Simulation summary

monoclinic ordered PbS0.25Se0.75 [P21/m], neutral Se vacancy (V_Se) (site 3 of 3), 32-atom cell | r2SCAN0 | calculated maximum gap around the Fermi energy: 1.219 eV | calculated energy gap between occupied and unoccupied states: 1.219 eV
orthorhombic ordered CdS0.25Te0.75 [Pmm2], substitutional Ga on the Cd site (Ga_Cd) (next to 4 Te), 1 in 16 | DFT-HSE06 | calculated maximum gap around the Fermi energy: 1.182 eV | calculated energy gap between occupied and unoccupied states: 0.000 eV
orthorhombic Li2TaO3 [Fddd] | EV93 | calculated maximum gap around the Fermi energy: 2.545 eV | calculated energy gap between occupied and unoccupied states: 0.644 eV
orthorhombic La2CN3Cl [Cmmm], substitutional Te on the Cl site (Te_Cl), 1 in 4 | DFT-r2SCAN (remark: doubtful) | calculated maximum gap around the Fermi energy: 2.186 eV
tetragonal LuSi2NbO8 [I-4], neutral Lu vacancy (V_Lu), 60-atom cell | DFT-HSE06 | calculated maximum gap around the Fermi energy: 2.656 eV | calculated energy gap between occupied and unoccupied states: 0.242 eV | total magnetic moment per cell: 3 μ_B | largest on-site spin moment: 0.373 μ_B
Sr3CuPtO6 [C2/c], Sb substituting for Pt, 1 in 4 | DFT-HSE06 (remark: not the ground state; doubtful) | calculated maximum gap around the Fermi energy: 1.907 eV
GaAlAs2 [Pm], neutral As interstitial, 48-atom cell | DFT-HSE06 | calculated maximum gap around the Fermi energy: 0.693 eV | calculated energy gap between occupied and unoccupied states: 0.531 eV | total magnetic moment per cell: 1 μ_B | largest on-site spin moment: 0.178 μ_B
Mg2ZnO3 [P42/mmc] | DFT-HSE06 | calculated maximum gap around the Fermi energy: 3.736 eV | calculated energy gap between occupied and unoccupied states: 3.736 eV
monoclinic In3GaAl4P8 [Pm] | DD-RSH-CAM | calculated maximum gap around the Fermi energy: 2.156 eV | calculated energy gap between occupied and unoccupied states: 2.156 eV
scheelite-type BaWO4 [I41/a], substitutional Hf on the W site (Hf_W), 1 in 4 | GW (G0W0 from r2SCAN) | calculated maximum gap around the Fermi energy: 4.308 eV | calculated energy gap between occupied and unoccupied states: 1.537 eV
Hg3Zn3S4Se2 [Pmm2], Li substituting for Zn (site 3 of 3), 1 in 6 | DFT-HSE06 | calculated maximum gap around the Fermi energy: 1.217 eV | calculated energy gap between occupied and unoccupied states: 0.000 eV
monoclinic MgCd2Zn3Se6 [Cm] | DFT-HSE06 | calculated maximum gap around the Fermi energy: 2.132 eV | calculated energy gap between occupied and unoccupied states: 2.132 eV
Ba2CaMoO6 [C2/m], neutral O vacancy (5-fold site), 30-atom cell | DFT-HSE06 (remark: doubtful: a hybrid seldom loses a moment, so this one has probably kept a false state from its start) | calculated maximum gap around the Fermi energy: 2.663 eV | calculated energy gap between occupied and unoccupied states: 0.000 eV | total magnetic moment per cell: 0.000 μ_B | largest on-site spin moment: 0.527 μ_B
perovskite ScVO3, neutral interstitial F (F_i), 40-atom cell | GAM (remark: doubtful) | calculated maximum gap around the Fermi energy: 0.229 eV
trigonal HfSn4S2Se8 [P3m1], substitutional Ti on the Sn site (Ti_Sn) (site 2 of 4), 1 in 12 | DFT-HSE06 | calculated maximum gap around the Fermi energy: 0.498 eV | calculated energy gap between occupied and unoccupied states: 0.498 eV
monoclinic Sn2GeSi3N8 [Cm], substitutional O on the N site (O_N) (site 1 of 6), 1 in 16 | DFT-HSE06 | calculated maximum gap around the Fermi energy: 2.261 eV | calculated energy gap between occupied and unoccupied states: 0.000 eV
triclinic ordered Ga0.25Al0.75N [P-1], neutral N vacancy (V_N) (site 2 of 5), 32-atom cell | DFT-r2SCAN | calculated maximum gap around the Fermi energy: 2.334 eV | calculated energy gap between occupied and unoccupied states: 0.000 eV; vs experiment: Ga0.25Al0.75N (alloy, wurtzite, P63mc): band gap 5.25 eV (film, 300 K, deep-UV photoluminescence)
CdMnBr4 [R-3m], Ga substituting for Mn, 1 in 4 | DFT-HSE06 | calculated maximum gap around the Fermi energy: 0.941 eV | calculated energy gap between occupied and unoccupied states: 0.485 eV | total magnetic moment per cell: 14.02 μ_B | largest on-site spin moment: 4.560 μ_B
BiGaO3 [Pmc21], Ge substituting for Bi, 1 in 6 | DFT-HSE06 (remark: doubtful) | calculated maximum gap around the Fermi energy: 1.327 eV
NaSnBr3, substitutional S on the Br site (S_Br) (next to 3 Na and 3 Sn) in a sheet, 1 in 12 | DFT-HSE06 | calculated maximum gap around the Fermi energy: 2.239 eV | calculated energy gap between occupied and unoccupied states: 0.000 eV
tetragonal Ag2HgBr4 [I-42m] | DD-RSH-CAM | calculated maximum gap around the Fermi energy: 3.867 eV | calculated energy gap between occupied and unoccupied states: 3.867 eV
La3YO6 [P-6m2] | DFT-HSE06 | calculated maximum gap around the Fermi energy: 2.874 eV | calculated energy gap between occupied and unoccupied states: 2.874 eV
trigonal SrBeSbH [P3m1], substitutional Bi on the Sb site (Bi_Sb), 1 in 9 | DSH | calculated maximum gap around the Fermi energy: 2.063 eV | calculated energy gap between occupied and unoccupied states: 2.063 eV
rhombohedral ScTlTe2 [R-3m], substitutional Br on the Te site (Br_Te), 1 in 14 | DFT-HSE06 | calculated maximum gap around the Fermi energy: 0.886 eV | calculated energy gap between occupied and unoccupied states: 0.000 eV